First-principles data

GaSb-based alloy (AlSb fraction: 12%, dopant: Zn, doping level: 10^18.85/cm³, growth temp.: 550 °C, anion share: 0)
functional: r2SCAN
log10 of the hole concentration in cm⁻³: 19.26
acceptor binding energy: 0.0134 eV
log₁₀ of the solute saturation concentration in cm⁻³: 20.22
chemical-potential supersaturation: -0.446 eV

RuB4S4 (P1), (110) surface
functional: r2SCAN
remark: may be polar
surface formation energy: 0.74 J m-2

KPb2Cl5 (I4/mcm)
functional: HSE06
computed lowest direct bandgap: 4.80 eV
expt.: KPb2Cl5 (monoclinic, P21/c): band gap = 4.79 eV

LaGd2Al4 (Immm)
functional: the free ion's multiplets
300 K effective moment of the f-block ion in the free-ion limit: 7.9 μ_B

Li16Ga15AlO32 (R-3m)
functional: r2SCAN
density: 5.04 g/cm^3
signed distance to the hull of all other phases (positive above): 35 meV per atom
cohesive energy: 4.74 eV atom⁻¹

TcTh (Cmcm, orthorhombic)
functional: PBE
volume: 23.2 Å3/atom

β-Li3O4Ta, start: r²SCAN
functional: G0W0 from r2SCAN
minimum direct G0W0 band gap (r2SCAN starting point): 7.28 eV
difference between the direct and fundamental band gaps (G0W0 from r2SCAN): 0.07 eV
expt.: smallest direct gap = 4.85 eV (diffuse reflectance)

Nd8HgS9F8 (I4/mmm)
functional: r2SCAN
formation enthalpy: -3.08 eV atom⁻¹